{"formula": "rubidium calcium copper hydride RbCaCuH4", "sg": "P21/m, No. 11", "xc": "r²SCAN", "atomic volume [A^3/atom]": 15.3}
{"formula": "lithium radium bismuth selenide LiRaBiSe3", "sg": "P21/m, No. 11", "xc": "r²SCAN+rVV10", "atomic volume [A^3/atom]": 29.4}
{"formula": "chromium iron arsenide CrFeAs4", "sg": "P2/m, No. 10", "xc": "r²SCAN", "atomic volume [A^3/atom]": 16.4}
{"formula": "Sr4Pd intermetallic", "sg": "Pm-3m, No. 221", "xc": "r²SCAN", "atomic volume [A^3/atom]": 45.5}
{"formula": "scandium vanadium zinc carbide Sc2V4Zn3C3", "sg": "C2/c, No. 15", "xc": "r²SCAN", "atomic volume [A^3/atom]": 12.9}
{"formula": "C10H6N2O4", "sg": "P-1", "xc": "r²SCAN+rVV10", "atomic volume [A^3/atom]": 9.8, "experiment": "volume = 10.78 Å³/atom (diffraction)"}
{"formula": "HfPt5Au2", "sg": "I4/mmm", "xc": "r²SCAN", "atomic volume [A^3/atom]": 16.3}
{"formula": "cesium aluminum silicide CsAlSi", "sg": "P4/nmm, No. 129", "xc": "r²SCAN+rVV10", "atomic volume [A^3/atom]": 28.0}
{"formula": "PaCBr", "sg": "C2/m", "xc": "r²SCAN+rVV10", "atomic volume [A^3/atom]": 21.6}
{"formula": "Cl4F2GeK2", "sg": "C2/m, No. 12", "xc": "r²SCAN", "atomic volume [A^3/atom]": 23.2}
{"formula": "CaCuZnAl intermetallic", "sg": "R3m, No. 160", "xc": "r²SCAN", "atomic volume [A^3/atom]": 20.1}
{"formula": "strontium gold scandium telluride SrAuScTe3", "sg": "Cmcm, No. 63", "xc": "r²SCAN+rVV10", "atomic volume [A^3/atom]": 28.5}
{"formula": "Mg8Ga3 intermetallic", "sg": "P-1, No. 2", "xc": "r²SCAN", "atomic volume [A^3/atom]": 20.2}
{"formula": "Sr2Ag2Zn3 intermetallic", "sg": "C2/m, No. 12", "xc": "r²SCAN", "atomic volume [A^3/atom]": 24.7}
{"formula": "Br4Fr2I2Nb", "sg": "I4/mmm, No. 139", "xc": "r²SCAN+rVV10", "atomic volume [A^3/atom]": 38.2}
{"formula": "Ti4Cr3Mn5 intermetallic", "sg": "Amm2, No. 38", "xc": "r²SCAN", "atomic volume [A^3/atom]": 13.9}